Calculated properties

We ran DFT (LDA) on VMnAl2 (P4/mmm) (remark: without LO-TO splitting) and found that its top optical phonon is 365 cm⁻¹.
When PdAu3Sn6 (P3m1) (-2.4% biaxial strain in the (0001) plane, other dimensions held) is calculated with DFT-PBEsol (remark: doubtful: the average over energy may be far from the value at the Fermi level itself, and can even change the other way), the density of states within about 0.2 eV of the Fermi level is 0.402 states/eV per atom.
When Zr2GeC MAX phase (P63/mmc) is calculated with DFT-r2SCAN, the volume is 16.6 Å³ per atom.
When SrCaPb2Te4 (Imma) (Imma order with 62% unlike pairs) is calculated with DFT-r2SCAN, the hole mass (harmonic mean over directions) is 0.172 m_e and the energy relative to the P2/m order is -8.614 meV/atom.
When In4CuO7 (C2/m) is calculated with DFT-PBEsol, the lowest optical phonon at the zone centre (negative if imaginary) is -123.5 cm⁻¹.
When Ba2TaTiO6 (P4/mmm) is calculated with DFT-r2SCAN, the density of states within about 0.2 eV of the Fermi level is 0.234 states/eV per atom, the shear modulus (Hill average) is 112.0 GPa, the Young's modulus (Hill average) is 278.5 GPa, the elastic constant C11 is 350.0 GPa, the elastic constant C12 is 107.1 GPa and the elastic constant C13 is 101.6 GPa.
When Ta5RuGe2 (P-4m2) is calculated with DFT-PBEsol, the bulk modulus is 219 GPa.
We ran DFT-HSE06 on C5FeO5 (C2/c) and found that its calculated band gap is 4.83 eV.
When Ga2SbB2As5 (Cm) (on the lattice of Ga2AlB2As5) is calculated with DFT-r2SCAN, the density of states within about 0.2 eV of the Fermi level is 0.140 states/eV per atom.
We ran DFT-PBEsol on AgCNS (C2/c) (-0.5% biaxial strain in the (100) plane) and found that its mean electron mass is 0.58 electron masses.
When CuGaTe2 (Pm) (+1.6% biaxial strain in the (001) plane) is calculated with rev-vdW-DF2, the volume is 26.1 Å³ per atom.
When PtAuPb2 (R-3m) is calculated with DFT-PBEsol, the volume is 23.6 Å³ per atom.
We ran rev-vdW-DF2 on MoV3S4Se4 (P3m1) and found that its density of states within about 0.4 eV of the Fermi level is 0.617 states/eV per atom, its spin polarisation near the Fermi level is -0.11 % and its largest spin moment on one atom is 0.265 μB.
When NbAu2 (P6/mmm) (+3% biaxial strain in the (0001) plane, other dimensions held) is calculated with DFT-r2SCAN, the mean distance to the nearest neighbour is 2.748 Å, the shortest distance from Nb to its first shell of neighbours is 2.748 Å and the longest distance from Nb to its first shell of neighbours is 3.094 Å.
We ran B3PW91 on HfZrO6 (Pm) and found that its onset of strong absorption (10 per μm) is 7.765 eV, its reflectance at 589 nm is 10.22 %, its refractive index at 589 nm is 1.940, its extinction coefficient at 589 nm is 0.000, its refractive index at 193 nm is 2.265 and its extinction coefficient at 193 nm is 0.036.
We ran rVV10 on Cd3BeSe4 (R3m) and found that its mean electron mass is 0.07 electron masses.
When FeNi3 (I4/mmm) is calculated with DFT-r2SCAN, the volume is 10.8 Å³ per atom. Experimentally, FeNi3 (Pm-3m) has a volume of 11.14 Å³/atom (diffraction).
When PdHF6 (C2/m) (+0.75% biaxial strain in the (001) plane) is calculated with rev-vdW-DF2 (remark: doubtful: the average over energy may be far from the value at the Fermi level itself, and can even change the other way), the density of states within about 0.2 eV of the Fermi level is 0.799 states/eV per atom.
We ran PET-OMat-S+D3(BJ) (machine-learned potential) on GaAl2PAs2 (Imm2) (-1% biaxial strain in the (100) plane) and found that its volume is 21.6 Å³ per atom.
We ran DFT-PBEsol on MnAu5 (Pmmn) (no spin) (remark: doubtful: it relaxed to a cell whose proportions differ from the given one's by over 8%) and found that its volume is 16.1 Å³ per atom.
When POF (P21) is calculated with SG4 (remark: doubtful), the hole mass (harmonic mean over directions) is 1.231 m_e.
We ran DFT (LDA) on W (Im-3m) (-1% uniaxial strain along [110]) and found that its density of states within about 0.2 eV of the Fermi level is 0.465 states/eV per atom, its mean Fermi velocity is 8.348 10⁵ m/s, its energy relative to the unstrained cell is 2.011 meV/atom and its uniaxial stress, positive in tension is -4.017 GPa.
When InAu2Sb (P4/mmm) (-0.5% uniaxial strain along [100]) is calculated with DFT-r2SCAN, the density of states within about 0.2 eV of the Fermi level is 0.371 states/eV per atom and the mean Fermi velocity is 11.13 10⁵ m/s.
We ran DFT-HSE06 on Cs2TlCl3 (Immm) and found that its energy of formation is -1.73 eV per atom.
We ran DFT-PBEsol on K2Li2HfSe4 (C2/m) and found that its volume is 23.5 Å³ per atom.
When Mg3SnSi2O8 (C2/m) is calculated with DFT-PBEsol, the volume is 12.0 Å³ per atom.
When Ca2ScAg4Ge3 (P-4m2) is calculated with DFT-r2SCAN, the density of states within about 0.2 eV of the Fermi level is 0.402 states/eV per atom, the shear modulus (Hill average) is 25.60 GPa, the Young's modulus (Hill average) is 68.51 GPa, the elastic constant C11 is 91.71 GPa, the elastic constant C12 is 62.46 GPa and the elastic constant C13 is 53.90 GPa.
When HfZrCuAgSn4 (Pmm2) is calculated with DFT-r2SCAN, the volume is 20.7 Å³ per atom.
We ran DFT-PBEsol on NdScAs (I4/mmm) and found that its net moment is 1.58 μB per atom.
When hexagonal-diamond Ge (P63/mmc) (+1.5% biaxial strain in the (11-20) plane) is calculated with MS-PBEl (remark: doubtful: the result may have an error that comes from the set-up or the analysis), the energy relative to the unstrained cell is 9.456 meV/atom.
When HgS (R3m) is calculated with TASK, the hole mass (harmonic mean over directions) is 0.125 m_e.
When Os3O6Br5Cl (Fmm2) (+2% uniaxial strain along [100], other dimensions held) is calculated with TM, the density of states within about 0.4 eV of the Fermi level is 0.693 states/eV per atom.